orthorhombic ZrGeTe₄ [No. 36], -3.6% axial strain in the [001] direction
functional: r²SCAN+D3(BJ)
lattice constant a: 4.019 Å
lattice constant b: 16.48 Å
lattice constant c: 10.66 Å
density: 6.346 g/cm³
mean distance to the nearest neighbour: 2.720 Å
shortest distance from Ge to its first shell of neighbours: 2.656 Å
experiment: ZrGeTe4 (Cmc21): a = 3.979, b = 15.93, c = 10.996 Å (150 K, diffraction, on the paper's own axes)

monoclinic ZrGe₂SiO₈ [No. 5], ordered C2 structure with 100% unlike-atom pairs
functional: PBEsol
lattice constant a: 7.389 Å
lattice constant b: 7.338 Å
lattice constant c: 7.456 Å
density: 3.225 g/cm³
mean distance to the nearest neighbour: 1.714 Å

Ba-122 (BaFe₂As₂), +2% axial strain in the [110] direction
functional: PBE
remark: doubtful
lattice constant a: 4.003 Å
lattice constant c: 12.44 Å
density: 6.649 g/cm³
mean distance to the nearest neighbour: 2.541 Å
shortest distance from As to its first shell of neighbours: 2.326 Å
longest distance from As to its first shell of neighbours: 2.326 Å
experiment: unstrained BaFe2As2 (tetragonal, I4/mmm): a = 3.96, c = 12.99 Å (298 K)

orthorhombic Si₃C₂Ge [No. 36], under an applied pressure of 4 GPa
functional: PBEsol
lattice constant a: 3.010 Å
lattice constant b: 20.12 Å
lattice constant c: 5.037 Å
density: 3.939 g/cm³
mean distance to the nearest neighbour: 1.962 Å
shortest distance from C to its first shell of neighbours: 1.857 Å

hexagonal Ba₂Cu₂PSb [No. 187]
functional: PBEsol
lattice constant a: 4.348 Å
lattice constant c: 9.387 Å
density: 5.991 g/cm³
mean distance to the nearest neighbour: 2.785 Å
shortest distance from Ba to its first shell of neighbours: 3.336 Å
longest distance from Ba to its first shell of neighbours: 3.541 Å

Al6P4SbAs [Cm]
functional: PBEsol
lattice constant a: 6.876 Å
lattice constant b: 11.91 Å
lattice constant c: 6.876 Å
density: 3.016 g/cm³
mean distance to the nearest neighbour: 2.397 Å
β of the conventional cell: 109.4 °

monoclinic InS [No. 12], +3% isotropic strain within the (010) plane
functional: PBE+D3(BJ)
lattice constant a: 12.02 Å
lattice constant b: 3.899 Å
lattice constant c: 4.370 Å
density: 5.100 g/cm³
mean distance to the nearest neighbour: 2.595 Å
shortest distance from In to its first shell of neighbours: 2.595 Å
experiment: unstrained InS (Pnnm): density = 5.18 g/cm³

monoclinic CoNi₂Cu [No. 12]
functional: PBEsol
lattice constant a: 8.153 Å
lattice constant b: 2.451 Å
lattice constant c: 4.303 Å
density: 9.395 g/cm³
mean distance to the nearest neighbour: 2.448 Å
β of the conventional cell: 99.55 °

tetragonal HfZrGe₂O₈ [No. 82]
functional: PBE
lattice constant a: 4.905 Å
lattice constant c: 10.66 Å
density: 7.029 g/cm³
mean distance to the nearest neighbour: 1.853 Å

triclinic LiCuMn₂O₄ [No. 2]
functional: PBE
lattice constant a: 3.235 Å
lattice constant b: 5.235 Å
lattice constant c: 5.844 Å
density: 4.229 g/cm³
mean distance to the nearest neighbour: 1.846 Å
shortest distance from Cu to its first shell of neighbours: 1.819 Å

orthorhombic PtNiSi₂ [No. 26], -1.5% isotropic strain within the (100) plane
functional: PBE
lattice constant a: 3.532 Å
lattice constant b: 5.774 Å
lattice constant c: 5.328 Å
density: 9.473 g/cm³
mean distance to the nearest neighbour: 2.328 Å
shortest distance from Si to its first shell of neighbours: 2.305 Å

orthorhombic K₃PdNiO₄ [No. 63]
functional: PBE+U
lattice constant a: 6.148 Å
lattice constant b: 9.303 Å
lattice constant c: 11.18 Å

trigonal InVCSn [No. 156], under an applied pressure of 1 GPa
functional: PBE
lattice constant a: 3.449 Å
lattice constant c: 7.624 Å
density: 6.269 g/cm³
mean distance to the nearest neighbour: 2.153 Å
shortest distance from Sn to its first shell of neighbours: 2.870 Å
longest distance from Sn to its first shell of neighbours: 2.881 Å

hexagonal Ti₂Ga [No. 194]
functional: PBE
lattice constant a: 4.527 Å
lattice constant c: 5.470 Å
density: 5.661 g/cm³
mean distance to the nearest neighbour: 2.654 Å
experiment: a = 4.51, c = 5.5 Å (Ni2In type, approximate composition, X-ray diffraction)

2H-TaS2 [P63/mmc]
functional: PBE+D3(BJ)
lattice constant a: 3.300 Å
lattice constant c: 11.73 Å
density: 7.353 g/cm³
mean distance to the nearest neighbour: 2.467 Å
experiment: a = 3.315 Å (powder X-ray diffraction), density = 6.86 g/cm³ (hexagonal)

orthorhombic MnFe₂Ni₉ [No. 65], -0.8% isotropic strain within the (001) plane
functional: PBEsol
lattice constant a: 4.908 Å
lattice constant b: 14.72 Å
lattice constant c: 3.527 Å
density: 9.057 g/cm³
mean distance to the nearest neighbour: 2.439 Å
shortest distance from Mn to its first shell of neighbours: 2.454 Å